Q: What does PBEsol+D3 give for Zn4CdS2Te3 (space group Cm)?
A: The mixing energy relative to Cd5S2Te3 and Zn5S2Te3 in the Imm2 structure is 0.651 meV atom⁻¹.

Task: estimate the rVV10 result for SO2 (space group P21) (at 6 GPa) (remark: without LO-TO splitting).
Answer: top zone-centre optical mode 1201 cm⁻¹
When SO2 (Aea2) at ambient pressure is measured, the highest zone-centre phonon is 1322 cm⁻¹ (infrared absorption).

Q: What does PET-MAD-S 1.6 (machine-learned potential) give for W2RuPt (space group P4/mmm)?
A: The ΔHf is -0.17 eV atom⁻¹.

Q: What does DFT (r2SCAN) give for ScIn2 (space group P6/mmm)?
A: The volumetric mass density is 6.668 g/cm^3, the average nearest-neighbor distance is 2.979 Å, the lattice constant a is 4.906 Å, the unit-cell edge length c is 3.281 Å and the ⟨dNN⟩ (In site, 3-fold coordination) is 2.832 Å.

Task: estimate the CHGNet 0.3.0 (machine-learned potential) result for InAl4AsSb4 (space group R3m).
Answer: average volume per atom 29.5 Å^3/atom

Task: estimate the DFT (LDA) result for ordered Cd0.8Hg0.2S (space group I-4m2).
Answer: directionally averaged hole effective mass (harmonic mean) 0.218 m_e

Task: estimate the DFT (r2SCAN) result for PdNiAuIn (space group Pmmm) (-1% biaxial strain parallel to (001)).
Answer: maximum first-shell Au–neighbour separation r_max 2.870 Å and strain perpendicular to the (001) plane 1.126 %

Task: estimate the r²SCAN+SOC result for ordered GaP0.75Sb0.25 (space group I-42m) (remark: doubtful: it includes the strain energy of another functional's geometry).
Answer: ΔHf -0.41 eV atom⁻¹

Task: estimate the DFT (r2SCAN) result for GaY2Ag (space group Fm-3m) (with the lattice vectors of MgY2Ag).
Answer: near-Fermi-level density of states (DOS, window half-width ≈ 0.2 eV) 0.606 states/eV per atom and average Fermi velocity 3.430 10⁵ m/s

Task: estimate the DFT (r2SCAN) result for V2TiSiC4 (space group P3m1) (under uniaxial strain of +2.25% in the [0001] direction).
Answer: average transverse strain -0.624 %

Task: estimate the hybrid DFT (HSE06) result for Ba2AlAu (space group P3m1) (remark: doubtful: it includes the strain energy of another functional's geometry).
Answer: ΔHf -0.32 eV atom⁻¹

Task: estimate the OFR2 result for Mo2Cr3Fe (space group R-3m).
Answer: near-Fermi-level density of states (DOS, window half-width ≈ 0.2 eV) 1.407 states/eV per atom

Q: What does TPSS give for SiGe (space group P-3m1) (+1.5% biaxial strain in the (0001) plane, other dimensions held) (remark: doubtful: the gap is so narrow that the bands may be crossed or inverted)?
A: The theoretical minimum direct energy gap is 0.031 eV.

Task: estimate the AM05 result for PdAu5 (space group Cmmm).
Answer: average volume per atom 16.7 Å^3/atom

Task: estimate the DFT (PBEsol) result for AlN (aluminum nitride) (space group Fm-3m) (-0.5% biaxial strain parallel to (111)).
Answer: total energy per atom referenced to zero strain 0.977 meV atom⁻¹ and half-trace of the in-plane stress tensor (compression negative) -3.689 GPa

Task: estimate the r²SCAN+D3(BJ) result for ordered In0.75Ga0.25Se0.5S0.5 (space group R3m) ([11-20] axis strained by +3%, remaining dimensions unchanged).
Answer: total energy per atom referenced to zero strain 5.858 meV atom⁻¹ and applied uniaxial stress (σ > 0 for tension) 2.288 GPa